Computed values

Formula, Symmetry, System, experiment, Functional, Result
MgCr2VS6, #148, -, -, r2SCAN+rVV10, largest atomic moment 2.69 μB; magnetisation 0.46 T; size of the spin polarisation at Fermi level 99 %; lead of parallel spins over the best other order 30 meV per magnetic atom
EuPdO2, #123, -, -, r2SCAN, volume 13.7 Å³ per atom
CsPbF3, #161, -, -, HSE06, calculated least direct gap 4.84 eV
Hf3Ni2, P4/mbm, -, -, r2SCAN, density 12.66 g/cm³; cohesive energy 6.03 eV/atom; states at Fermi level 0.94 per eV per atom
Li2VIO7, P-1, -, -, r2SCAN+U, volume 10.7 Å³ per atom
CsBaInBr4, Imma, -, -, r2SCAN, magnetic moment 0.00 μB per atom
Cs3RbAl4Cl16, #81, -, -, DD-r2SCANH with spin-orbit coupling, calculated band gap 9.16 eV
SrRuZn2, #166, no spin, -, r2SCAN, volume 19.2 Å³ per atom
Na6Sb7S13, #148, -, -, r2SCAN+rVV10, volume 23.0 Å³ per atom
BaThO3, #62, -, BaThO3 (Pm-3m): volume 17.98 Å³/atom (diffraction), r2SCAN, volume 17.2 Å³ per atom
VCrP, #62, -, -, PBE, volume 12.1 Å³ per atom
Ce2UO5, #166, -, -, r2SCAN+U, calculated band gap 0.80 eV
HfZrN3, C2/m, -, -, r2SCAN, volume 11.8 Å³ per atom
Cs3As, Cmcm, -, -, HSE06, calculated least direct gap 1.27 eV
V5P4, #87, -, -, "the learned potential PET-OMATPES, at its own relaxed structure and not DFT's", "volume in a learned potential, at its own relaxed structure 14.19 Å³ per atom; formation energy in a learned potential, at its own relaxed structures -0.826 eV per atom; energy above rivals in a learned potential, at its own relaxed structures 82 meV per atom"
Zn3HfTaN5, #4, -, -, r2SCAN, formation energy -0.86 eV per atom
Cs2AgAlC6, #38, -, -, r2SCAN, volume 22.8 Å³ per atom
BaAg2SiO4, #121, -, -, HSE06, formation energy -1.89 eV per atom
ZnMnO2(OH)2, #6, -, -, r2SCAN+rVV10, magnetic moment 0.00 μB per atom
MnSbF8, #15, -, -, r2SCAN+U+rVV10, formation energy -2.52 eV per atom
Na2MnF5, P-1, -, -, "a learned potential, which relaxed it where DFT didn't", "volume, as a learned potential alone relaxes it 13.38 Å³ per atom; formation energy, as a learned potential alone relaxes it -2.898 eV per atom; energy above rivals, as a learned potential alone relaxes it 34 meV per atom"
Os6Be4Si5, Fmmm, -, -, r2SCAN, density 12.41 g/cm³; cohesive energy 6.22 eV/atom; states at Fermi level 0.237 per eV per atom
Cs4Cl5, #65, -, -, PBE, magnetic moment 0.00 μB per atom
LuScCo6B4, #191, -, -, r2SCAN, bulk modulus 226 GPa
LiCrVF6, P-31c, -, -, PBE, magnetic moment 0.67 μB per atom
Ca2RhH5, #107, -, "Ca2RhH5 (fluorite-type metal lattice, Fm-3m): density 3.4 g/cm³", r2SCAN, density 3.35 g/cm³; energy above competing phases -10 meV/atom; cohesive energy 3.34 eV/atom
Ba3In2Sn2, #136, -, -, r2SCAN, magnetic moment 0.00 μB per atom
Cs2HfBr4F2, #139, -, -, r2SCAN+rVV10, volume 32.3 Å³ per atom
Lu2Pt3Si5, #72, -, -, r2SCAN, density 10.76 g/cm³; cohesive energy 5.84 eV/atom; states at Fermi level 0.251 per eV per atom
Li4ZrTiN4, #25, -, -, HSE06, volume 11.3 Å³ per atom
Bi4SnTe4, #164, -, -, HSE06, calculated band gap 0.00 eV
Na2Ti3Cl8, R3m, -, -, r2SCAN, formation energy -1.86 eV per atom